{"compound": "6H-Ba3HoRu2O9", "method": "r2SCAN", "average volume per atom [Å³/atom]": 15, "lab value": "volume 14.50 Å³/atom (diffraction)"}
{"compound": "CaBi3O7", "space_group": "No. 62", "method": "r2SCAN", "average volume per atom [Å³/atom]": 15}
{"compound": "zirconium triselenide", "space_group": "No. 63", "method": "r2SCAN+rVV10", "average volume per atom [Å³/atom]": 24, "lab value": "ZrSe3 (P21/m): volume 23.89 Å³/atom (diffraction)"}
{"compound": "Y12Ni5Bi", "space_group": "No. 71", "method": "r2SCAN", "average volume per atom [Å³/atom]": 25}
{"compound": "La2CrSbO7", "space_group": "Imma", "method": "r2SCAN+U", "average volume per atom [Å³/atom]": 13}
{"compound": "Na2YPuO4", "space_group": "No. 10", "method": "r2SCAN", "average volume per atom [Å³/atom]": 14}
{"compound": "Tl3Ac2NpTe6", "space_group": "No. 12", "method": "r2SCAN+rVV10", "average volume per atom [Å³/atom]": 38}
{"compound": "Ca2Au2Al6Si3", "space_group": "No. 107", "method": "r2SCAN", "average volume per atom [Å³/atom]": 19}
{"compound": "Tl2CuCdBr5", "space_group": "No. 36", "method": "r2SCAN+rVV10", "average volume per atom [Å³/atom]": 29}
{"compound": "Cu4Zn4Ga", "space_group": "No. 139", "method": "r2SCAN", "average volume per atom [Å³/atom]": 13}
{"compound": "ScHfZrRh", "space_group": "No. 99", "method": "r2SCAN", "average volume per atom [Å³/atom]": 20}
{"compound": "dipotassium tetraborate", "space_group": "No. 2", "method": "r2SCAN", "average volume per atom [Å³/atom]": 12, "lab value": "volume 11.92 Å³/atom (diffraction)"}